According to PW91, AlScYN3 (P3m1) ((0001) in-plane biaxial strain of -1%) has a computed direct band gap of 1.530 eV.

At the r2SCAN meta-GGA level, zinc-blende InP (F-43m) (at p = 1 GPa) shows a volume per atom of 25.4 Å³/atom. In the lab, InP (F-43m) at ambient pressure shows a volume of 25.27 Å³/atom (diffraction).

At the r2SCAN meta-GGA level, B11 ZrAg (P4/nmm) (at 3 GPa) shows a computed E_g of 0.00 eV.

According to DFT (PBEsol), rock-salt CaS ((111) in-plane biaxial strain of +0.8%) has an elastic strain energy of 1.016 meV per atom and a mean in-plane stress σ_∥ (positive = tensile) of 0.916 GPa.

According to vdW-DF-cx, BN (Fmm2) ((010) in-plane biaxial strain of -0.5%) has a volume per atom of 8.6 Å³/atom. As measured, unstrained BN (F-43m) has a volume of 5.91 Å³/atom (diffraction).

At the DFT (PBEsol) level, normal spinel Al2MgO4 shows a wavenumber of the lowest-lying optical phonon at the Brillouin zone centre (negative if imaginary) of 254.3 cm⁻¹, an orientation-averaged phonon thermal conductivity at 300 K of 34.07 W/mK and a direction-averaged lattice contribution to the thermal conductivity at 300 K with every element isotopically pure of 34.49 W/mK. Experimentally, it has a thermal conductivity of 15 W/(m K) (ceramic).

According to DFT (PBE), NiRb2F6 (Fm-3m) has a volume per atom of 17.8 Å³/atom. In experiments on it, the volume is 16.83 Å³/atom (diffraction).

At the EAM (force field) level, D022 Al3Ti (I4/mmm) (-2% [110] uniaxial strain) (remark: doubtful: it relaxed to a cell whose proportions differ from the given one's by over 8%) shows an elastic strain energy of 3.463 meV per atom and a σ_uniaxial (tensile > 0) of -3.458 GPa.